formula	symmetry	system	functional	remark	result	lab value
intermetallic AuCu3Sn4	C2/m, #12	(001)-plane biaxial strain: +1.6%	DFT-PBE	-	density of states within about 0.2 eV of the Fermi level 0.351 states/eV per atom; energy relative to the unstrained cell 4.121 meV/atom; mean in-plane stress, positive in tension 1.853 GPa	-
Mg2TiGeO6	R3, #146	-	LAK	-	hole mass (harmonic mean over directions) 1.681 m_e	-
molybdenum sulfide (Mo2S3)	P21/m, #11	-	DFT-PBE	-	lattice constant a 6.154 Å; lattice constant b 3.206 Å; lattice constant c 8.670 Å; density 5.736 g/cm³; mean distance to the nearest neighbour 2.392 Å; β of the conventional cell 102.8 °	density = 5.91 g/cm³ (monoclinic)
zirconium platinum nickel silicide (ZrPtNi2Si4)	Pm, #6	-	DFT-PBEsol	-	volume 14.4 Å³ per atom	-
MoSSe	P-6m2, #187	-	GW (G0W0@PBE)	-	calculated band gap 1.08 eV	MoSSe (P3m1): band gap = 1.96 eV (film, 1 layer, 13 K, scanning tunnelling spectroscopy)
L10 FePt	P4/mmm	+0.8% biaxial strain in the (001) plane	SevenNet-0 (machine-learned potential)	without LO-TO splitting	highest zone-center phonon 142 cm⁻¹	-
GeYSbSe4	I-4m2, #119	-	PET-OMat-S (machine-learned potential)	-	formation energy -0.74 eV per atom	-
TaSbO5	Pmc21, #26	-	DFT-PBEsol	without LO-TO splitting	highest zone-center phonon 977 cm⁻¹	-
Ba2SrTi3O9	P4/mmm	-1% uniaxial strain along [001]	DFT-HSE06	-	calculated band gap 3.14 eV	-
Na2ZnTe2	P21/c	-	WC	-	hole mass (harmonic mean over directions) 0.438 m_e	-
LaYIn2O6	P3m1	-	MACE-MPA-0 (machine-learned potential)	-	formation energy -2.55 eV per atom	-
cerium hafnium oxide (Ce3HfO8)	P4/mmm, #123	P = 4.5 GPa	DFT-PBE	doubtful	electron effective mass 7.23 electron masses	-
hexagonal LaCl3	-	(0001) plane strained biaxially by +3.6%, remaining dimensions unchanged	DFT-PBE	-	static dielectric constant 11.7	unstrained LaCl3 (hexagonal, P63/m): static permittivity = 9.56 (single crystal, along c, 82 K, IR reststrahlen reflection fit)
orthorhombic MgSiN2	Pna21	-1% biaxial strain in the (010) plane	DFT-PBEsol	-	volume 10.5 Å³ per atom	-
scandium telluride (Sc2Te3)	-	nanosheet, uniaxial Δa/a_0 = +2%, with a the shortest lattice vector	DFT-r2SCAN	-	hole mass (harmonic mean over directions) 0.201 m_e; energy relative to the unstrained cell 2.071 meV/atom; uniaxial stress, positive in tension 1.336 N/m	-
yttrium scandium nitride (YSc4N5)	C2/m, #12	-	DFT-r2SCAN	-	hole mass (harmonic mean over directions) 0.358 m_e	-